DFT results

- NiFe(100) [C2/m, no. 12], 16.5 Å slab: DFT (PBE) computed band gap Eg 0.0 eV
- MgZn2O3(010) [Imm2, no. 44], 9.7 Å slab: MACE-MPA-0 (machine-learned potential) E_surf 0.9 J/m^2
- Ni7Si4 [P-6m2], Pt substituting for Ni (next to 3 Si), 1 in 21: DFT (PBEsol) cell length a 3.852 Å, lattice parameter c 9.733 Å, mean dopant-site bond length (CN = 3) 2.316 Å, relative change in volume per atom 1.946 %
- CsRbSnCl6 [F-43m, no. 216]: DFT (r2SCAN) computed band gap Eg 3.1 eV
- Mn2P2As3Br3 [P31m, no. 157]: DFT (PBE) computed band gap Eg 0.0 eV
- MoW2Sn6 [C222, no. 21]: DFT (PBE) bulk modulus 128 GPa
- PbCdTe2 [R-3m, no. 166]: DFT (PBE) (remark: doubtful) density of electronic states g(E) within roughly 0.2 eV on either side of the Fermi level 0.096 states/eV per atom
- TaWN2(010) [Pmc2_1, no. 26], 5.8 Å slab: DFT (PBE) density of electronic states g(E) within roughly 0.2 eV on either side of the Fermi level 0.594 states/eV per atom
- B2 AgY(110), 12.7 Å slab: MACE-MPA-0 (machine-learned potential) E_surf 0.9 J/m^2
- ScGe2SbTe5 [P3m1, no. 156], neutral V_Te (next to 3 Sb), 36-atom host supercell: rVV10 mean outward NN displacement Δr around the defect -0.165 Å, largest displacement of a host atom 0.169 Å
- ζ′-Au5Sn, neutral Sn_Au (next to 9 Au and 3 Sn), gold-rich, 24 atoms/cell: DFT (LDA) (remark: doubtful: it includes the strain energy of another functional's geometry) E_f 0.4 eV
- BiMoN3, C_N (1-fold site) in a sheet, doped with 6.67% carbon: DFT (PBE) z_max − z_min of the atomic positions 3.559 Å, mean nearest-neighbor distance dNN of the dopant site 1.747 Å, areal strain based on area per atom 0.088 %
- palladium silicide [Fm-3m, no. 225], Cu_Pd, 1 out of 16: AM05 (remark: doubtful: the average over energy may be far from the value at the Fermi level itself, and can even change the other way) density of electronic states g(E) within roughly 0.4 eV on either side of the Fermi level 0.467 states/eV per atom
- In4AlSbAs4 [P1, no. 1]: PBE+SOC (remark: doubtful: it includes the strain energy of another functional's geometry) E_mix (ref. In4AlSb5 and In4AlAs5, both I-4) 9.006 meV per atom
- ordered In0.5Ga0.5N [R3m, no. 160], neutral O_i, 28-atom host supercell: HSE06@PBE computed widest band gap in the vicinity of the Fermi level 1.497 eV, computed energy gap between occupied and unoccupied states 1.497 eV [experiment: In0.5Ga0.5N (alloy, wurtzite, P63mc): band gap 1.75 eV (film, 295 K, optical absorption)]
- SrPtGe3(100) [I4mm, no. 107], 9.0 Å slab: DFT (r2SCAN) density of electronic states g(E) within roughly 0.2 eV on either side of the Fermi level 0.332 states/eV per atom